Calculated properties

Ga₄ThDy₂ (Immm) was studied in DFT-r2SCAN, where its cell volume per atom equals 23.1 Å3/atom. In the lab, PrVO3 (Pm-3m) shows a volume of 11.77 Å³/atom (diffraction). Within DFT-HSE06, PrVO3 (Pnma) is found to have a cell volume per atom of 11.9 Å3/atom. A (112̄1) slab of Sn₄Ti₅ (P6₃/mcm) was studied in DFT-r2SCAN, where its surface energy σ equals 1.35 J m⁻². In experiments on IrS2 (Pnma), the cohesive energy is 4.77 eV per atom. In experiments on IrS2 (orthorhombic, Pnma), the density is 8.43 g/cm³. Within DFT-r2SCAN, iridium disulphide (IrS₂) (P3̄m1) is found to have a volumetric mass density of 8.05 g/cm³, a decomposition energy (negative if stable) of 142 meV per atom, an E_coh of 4.70 eV atom⁻¹ and a DOS at EF of 0.47 per eV per atom. Zn₃MgSe₄ (Pmn2₁) was studied in r2SCAN+rVV10, where its formation energy equals -0.97 eV atom⁻¹. Ni₅Si (Cmmm) was studied in DFT-r2SCAN, where its highest magnetic moment on any atom equals 0.46 Bohr magnetons, its spontaneous magnetization equals 0.35 T, its magnitude of the spin polarisation of the Fermi-level density of states equals 53 % and its ferromagnetic stabilization energy relative to the lowest competing magnetic order equals 15 meV per magnetic atom. Zn₄TeSe₂S (I4̄2m) was studied in DFT-HSE06, where its cell volume per atom equals 23.6 Å3/atom. strontium orthoborate (Sr₃(BO₃)₂) (R3̄c) was studied in r2SCAN+rVV10, where its volumetric mass density equals 4.33 g/cm³, its decomposition energy (negative if stable) equals -86 meV per atom and its E_coh equals 6.35 eV atom⁻¹. RuSi15C16 (Cm) was studied in DFT-r2SCAN, where its modulus of rigidity (G) equals 184 GPa and its modulus of elasticity equals 433 GPa. Within DFT-r2SCAN, the (111) surface of Nb2OsB2 (P4/mnc) is found to have a surface energy σ of 3.06 J m⁻². Within DFT-r2SCAN, Sn₃Ta₁₃ (Amm2) is found to have a formation energy of 0.00 eV atom⁻¹. Within r2SCAN+rVV10, RbSH (I4/m) is found to have an incompressibility of 20 GPa. SnGaPt (F4̄3m) was studied in DFT-r2SCAN, where its cell volume per atom equals 20.0 Å3/atom. Ti₁₅AuPb₁₆O₄₈ (I4mm) was studied in DFT-r2SCAN (remark: the magnetic order is undecided), where its magnetic moment per atom equals 0.01 Bohr magnetons per atom. MoP₂O₇ (C2) was studied in r2SCAN+U, where its formation energy equals -2.33 eV atom⁻¹. Within DFT-r2SCAN, Pt₉Y₂Ge₃ (C2/c) is found to have a cell volume per atom of 16.8 Å3/atom. Al₄Tc (Cm) was studied in DFT-r2SCAN, where its magnetic moment per atom equals 0.00 Bohr magnetons per atom. Y₅Ge₂O₁₂ (C2/m) was studied in DFT-r2SCAN, where its highest magnetic moment on any atom equals 0.13 Bohr magnetons, its spontaneous magnetization equals 0.05 T, its magnitude of the spin polarisation of the Fermi-level density of states equals 99 % and its ferromagnetic stabilization energy relative to the lowest competing magnetic order equals 6 meV per magnetic atom. Within r2SCAN, from the Fermi surface, PtTi₂N (Cmcm) is found to have an average plasma frequency of 3.65 eV. InAuTe₂ (I4̄2m) was studied in r2SCAN+rVV10, where its formation energy equals -0.28 eV atom⁻¹. Within DFT-HSE06, BaPbB₂O₆ (R3̄) (remark: or more) is found to have a minimum same-k energy spacing from the lowest conduction band to the next near the conduction band minimum in HSE06 of 3 eV. Zn₄CsP₃ (P4/mmm) was studied in the study of doping limits (r2SCAN, against HSE06's band edges), where its n-type pinning energy below the CBM equals -0.227 eV and its p-type doping limit above the VBM equals -0.31 eV. Ag8GaAl7O16 (P-3m1) was studied in DFT-HSE06, where its calculated Eg (with SOC) equals 2.76 eV, its volumetric mass density equals 6.41 g/cm³ and its decomposition energy (negative if stable) equals 3 meV per atom. Within DFT-r2SCAN, Ag₅Ba₆ (C2/m) is found to have a magnetic moment per atom of 0.00 Bohr magnetons per atom.